First-principles data

1. Pb5GaMn6Zr (P-6m2, No. 187): PBEsol (remark: not the ground state) density of states within about 0.4 eV of the Fermi energy 0.627 states/eV per atom, spin polarization P close to the Fermi level -9.56 %, G_VRH 62.52 GPa, Young's modulus (Voigt–Reuss–Hill average) 157.4 GPa, c11 221.9 GPa, c12 71.08 GPa
2. Cu3Co (Cmcm, No. 63), up-up-down-down spin configuration: LDA density of states within about 0.4 eV of the Fermi energy 0.943 states/eV per atom, maximum local spin moment 1.094 μ_B, total energy relative to the calculation initialised with parallel magnetic moments 106.8 meV per Co atom
3. InIr2Y (P63/mmc, No. 194), +1.5% [1-100] uniaxial strain: PBEsol atomic volume 19.3 Å^3/atom
4. Cu2W3Ta (Cmmm, No. 65), -1.5% [010] uniaxial strain: r2SCAN atomic volume 14.8 Å^3/atom
5. Ga4Co5Fe (P4/mmm, No. 123): SevenNet-0 (machine-learned potential) atomic volume 11.9 Å^3/atom
6. Zn4IrMn (C2/m, No. 12): PBEsol atomic volume 13.4 Å^3/atom
7. MnO (R-3m, No. 166): LDA+U atomic volume 10.4 Å^3/atom; vs measured: MnO (Fm-3m): volume 10.99 Å³/atom (diffraction)
8. MgHg3TeSe3 (Cm): rMS-RPBEl calculated VBM–CBM gap 0.00 eV